C2H2BrN3 (Pbca): theory against experiment

### Volume
| source | value | notes |
|---|---|---|
| r2SCAN+rVV10 | 12.68 Å³/atom | calculated |
| experiment | 13.56 Å³/atom | 296 K, diffraction |